compound; symmetry; system; functional; remark; result; experiment
IrFe4; I4/m, No. 87; [110] axis strained uniaxially by +3%; HISS; -; cell volume per atom 13 Å3/atom; -
ordered HgAl1.5Ga0.5Se2; Cm, No. 8; -; DFT (PBEsol); -; average distance from Al to its 4 nearest neighbors 2.468 Å; -
ordered TiMoGe0.5Si0.5; P4mm, No. 99; -; HISS; -; mean density of states in a window of roughly ±0.2 eV centred on E_F 0.433 states/eV per atom; -
CuPdPtHf; I-4m2, No. 119; -; PET-OMAD-S (machine-learned potential); -; cell volume per atom 15 Å3/atom; -
SnHgCuAgS4; I-4, No. 82; under biaxial strain of +1.5% in the (100) plane, other dimensions fixed; DFT (PBEsol); without LO-TO splitting; highest-frequency Γ mode without LO–TO splitting 315 cm^-1; -
Al2GaLuO6; R3m, No. 160; -; DFT (r2SCAN); -; "minimum optical phonon frequency ω_min at the Γ point (imaginary modes negative) 90.57 cm^-1; direction-averaged optical dielectric constant 3.610; n_∞ (orientational average) 1.900; Δn (n_e − n_o) -0.049"; -
NiPtTe4; P2/m, No. 10; -; HSE06+D3(BJ); -; cell volume per atom 22 Å3/atom; -
RbMgSbI6; P312; -; DFT (PBEsol); -; incompressibility 10 GPa; -
MnAsS4; C2/m, No. 12; -; DFT (r2SCAN); -; "mean density of states in a window of roughly ±0.2 eV centred on E_F 0.163 states/eV per atom; spin polarization near E_F -9.90 %; largest local spin magnetic moment μ_spin 2.803 μ_B"; -
β-HgS; F-43m; +1% uniaxial strain along [001]; Stillinger-Weber (force field); without LO-TO splitting; highest-frequency Γ mode without LO–TO splitting 349 cm^-1; HgS (F-43m): highest zone-centre phonon 177 cm⁻¹ (film, optical spectra)
AlNi2Pd; P4/mmm, No. 123; [001] axis strained uniaxially by -0.5%; WC; -; magnetization M 0.1 Bohr magnetons per atom; -
PbSnSe4O12; P-1, No. 2; -; PBEsol+D3(BJ); -; enthalpy of formation -1.0 eV/atom; -
L12 Pd3Ti; Pm-3m, No. 221; under biaxial strain of +2% in the (001) plane, other dimensions fixed; MEAM (force field); without LO-TO splitting; highest-frequency Γ mode without LO–TO splitting 241 cm^-1; -
K4SiCN4; C2/m, No. 12; -; DFT (r2SCAN); -; "length of lattice vector a 12.12 Å; lattice parameter b 5.773 Å; cell parameter along the c axis 5.752 Å; mass per unit volume 2.097 g/cc; average distance from each atom to its closest neighbor 1.953 Å; interaxial angle β in the conventional cell 96.56 °"; -
PtNb; Pmma, No. 51; -; hybrid DFT (HSE06); -; calculated band-gap energy 0.0 eV; PtNb (phase not stated): band gap 0 eV (a metal, no gap)
B1 AlN; -; -; DFT-LDA; -; cell volume per atom 8 Å3/atom; AlN (P63mc): volume 10.43 Å³/atom (diffraction)
CaBi; P63/mmc; -; PET-OMat-S (machine-learned potential); -; cell volume per atom 36 Å3/atom; -
LaCoBN; P4/nmm; -; DFT (r2SCAN); -; resistivity ρ at 300 K 32 μΩ·cm; -
Sc2Ca2O5; C2/m, No. 12; -; rigid-ion Morse (force field); -; cell volume per atom 13 Å3/atom; -
ordered Sc0.25Ga0.5Al0.25N; P-4m2, No. 115; (110) biaxial strain, ε = -1%; DFT (PBEsol); -; cell volume per atom 12 Å3/atom; -
ordered Cd0.2Zn0.8S0.6Te0.4; R3m, No. 160; -; HISS; without LO-TO splitting; highest-frequency Γ mode without LO–TO splitting 343 cm^-1; -
Cd3SrS4; P4/mmm, No. 123; -; AK13; -; m_h* (harmonic average over directions) 1.041 m0; -
NbLuO4; F-43m, No. 216; -; WC; -; cell volume per atom 31 Å3/atom; -
HgBeS2; P-4m2, No. 115; [001] axis strained uniaxially by -1.5%; DFT (PBEsol); -; cell volume per atom 19 Å3/atom; -